Pd5Ga2 (Pnma): calculated and measured properties

### Volume
| source | value | notes |
|---|---|---|
| DFT-r2SCAN | 14.66 Å³/atom | calculated |
| measured | 14.69 Å³/atom | diffraction |